Compound & Space group & Case & Functional & Remark & Result & observed \\
\hline
hexagonal AlAuV$_4$C$_2$ & No. 187 & - & MACE-MPA-0 (machine-learned potential) & - & second-order elastic constant C$_{44}$ 76.16 GPa; ν$_H$ 0.300; polycrystalline longitudinal sound velocity 6.206 km s⁻¹; v$_t$ (polycrystal) 3.315 km s⁻¹; Debye characteristic temperature from elastic data 476.1 K & - \\
trigonal ordered Cd$_{0.5}$Zn$_{0.5}$S$_{0.25}$Se$_{0.75}$ & No. 156 & - & Stillinger-Weber (force field) & without LO-TO splitting & highest phonon wavenumber at q = 0 (without LO–TO splitting) 421 cm-1 & - \\
monoclinic ordered In$_{0.75}$Al$_{0.25}$P$_{0.75}$As$_{0.25}$ & No. 8 & (010)-plane biaxial strain: +2.4% & DFT-LDA & - & calculated E$_g$ (direct) 0.429 eV & - \\
monoclinic ordered Ag$_4$Al$_{1.5}$Ga$_{1.5}$ & No. 6 & ordering with Pm symmetry, 42% of pairs unlike & PET-OMat-S (machine-learned potential) & - & E − E(Pm order, 67% unlike pairs) -1.390 meV per atom & - \\
monoclinic Mg$_2$BaSi$_2$O$_7$ & No. 15 & -2% axial strain in the [100] direction & DFT (PBEsol) & - & m$_e$* 0.42 m_0 & - \\
tetragonal Ga$_2$AsBi & No. 122 & 3 GPa & HSE06 hybrid DFT & - & calculated band gap 0.27 eV & - \\
monoclinic NiPt$_2$Ir$_3$ & No. 12 & - & MACE-MPA-0 (machine-learned potential) & - & enthalpy of formation 0.04 eV atom⁻¹ & - \\
monoclinic ordered CsCuCdSe$_{1.5}$S$_{0.5}$ & No. 8 & +2.25% axial strain in the [100] direction & HSE06 hybrid DFT & - & calculated band gap 2.82 eV & - \\
hexagonal In$_4$AuNi$_7$ & No. 187 & - & r²SCAN+rVV10 & doubtful: it includes the strain energy of another functional's geometry & enthalpy of formation 0.02 eV atom⁻¹ & - \\
orthorhombic ordered Ta$_{1.5}$Nb$_{0.5}$W & No. 65 & - & r2SCAN meta-GGA & - & density of states within about 0.4 eV of the Fermi energy 0.922 states/eV per atom & - \\
ordered HfSe$_{0.75}$Te$_{1.25}$ & - & nanosheet, biaxial strain ε$_∥$ = +1.5% & DFT (PBEsol) & - & calculated band gap 0.00 eV & - \\
tetragonal OsK$_3$S$_4$ & No. 139 & - & DFT (PBEsol) & - & density of states within about 0.2 eV of the Fermi energy 0.698 states/eV per atom; near-E$_F$ spin polarization 28.88 %; maximum spin magnetic moment on a single atom 0.408 Bohr magnetons & - \\
CsCrTe2 & R3m & - & DFT-LDA & - & total magnetic moment per atom 0.75 Bohr magnetons per atom & - \\
rhombohedral ordered Mn$_3$Si$_{1.5}$Ge$_{0.5}$ & No. 160 & - & DFT (PBEsol) & - & volume per atom 12.5 Å³/atom & - \\
monoclinic Pt$_2$Pd$_3$Co$_4$ & No. 12 & - & r2SCAN meta-GGA & - & total magnetic moment per atom 1.08 Bohr magnetons per atom & - \\
rhombohedral Al$_4$CuLuGe$_2$ & No. 166 & - & PET-OMat-S (machine-learned potential) & - & K$_0$ 82 GPa & - \\
monoclinic Na$_2$N$_2$F & No. 12 & - & PET-MAD-S 1.6 (machine-learned potential) & - & K$_0$ 42 GPa & - \\
trigonal V$_2$KBr$_6$ & No. 162 & magnetic moments reversed on every other (0001) plane & r2SCAN meta-GGA & - & volume per atom 31.5 Å³/atom & - \\
rhombohedral CuTePSe & No. 160 & - & DFT (PBEsol) & - & volume per atom 23.5 Å³/atom & - \\
1T-tungsten disulfide & - & - & r²SCAN+rVV10 & - & calculated band gap 0.00 eV & WS2 (P63/mmc): band gap = 1.4 eV (indirect, bulk) \\
orthorhombic cadmium titanate & No. 62 & uniaxially strained by +1.6% along [001], zero transverse strain & HSE06 hybrid DFT & - & calculated band gap 3.65 eV & unstrained CdTiO3 (Pnma): band gap = 2.8 eV (powder, diffuse reflectance) \\
Cu3Au-type Pt$_3$Ti & - & +0.5% axial strain in the [001] direction & DFT (PBEsol) & doubtful & density of states within about 0.2 eV of the Fermi energy 0.454 states/eV per atom & - \\
rhombohedral ZnPb$_3$Se$_4$ & No. 166 & - & PET-OMAD-S (machine-learned potential) & without LO-TO splitting & highest phonon wavenumber at q = 0 (without LO–TO splitting) 166 cm-1 & - \\
ZnGaSiN3 & Cc & - & r2SCAN meta-GGA & - & strong-absorption edge at α = 10 × 10⁴ cm⁻¹ 4.935 eV; reflectivity R(λ = 589 nm) 15.00 %; 589 nm refractive index 2.264; k at 589 nm 0.000; 193 nm refractive index 2.781; k at 193 nm 0.964 & - \\
rhombohedral GaCuSi$_2$O$_6$ & No. 146 & (0001)-plane biaxial strain: +1% & DFT (PBEsol) & doubtful: the gap is so narrow that the bands may be inverted & directionally averaged hole effective mass (harmonic mean) 3.841 m_0 & - \\
tetragonal ordered ZrTa$_{1.5}$Nb$_{0.5}$N & No. 99 & (001)-plane biaxial strain: -1.6% & r2SCAN meta-GGA & - & out-of-plane strain normal to (001) 1.504 % & - \\
rhombohedral HfTiSnS6 & #148 & R-3-type order, 0% pairs of dissimilar atoms & HSE06+D3 & - & relative energy vs. R3 ordering 5.200 meV per atom & - \\
tetragonal PtFe$_4$ & No. 87 & up-up-down spin configuration & DFT-LDA & - & maximum spin magnetic moment on a single atom 2.429 Bohr magnetons; energy referenced to the calculation started from parallel spins 213.5 meV per Fe atom & - \\
GdMnRuGe2 & I-4m2 & - & DFT (PBEsol) & not the ground state & volume per atom 17.0 Å³/atom & - \\
karrooite (MgTi2O5) & Cmcm & -0.8% biaxial strain in the (010) plane & DFT (PBEsol) & - & volume per atom 11.2 Å³/atom & unstrained MgTi2O5 (Cmcm): volume = 11.37 Å³/atom (diffraction) \\
tetragonal NiPdYBaO$_5$ & No. 99 & in the unit cell of BaYCuNiO$_5$ & DFT-LDA & - & calculated band gap 0.00 eV & - \\
MgCdCu4O6 & Pmm2 & - & SevenNet-0 (machine-learned potential) & - & K$_0$ 73 GPa & - \\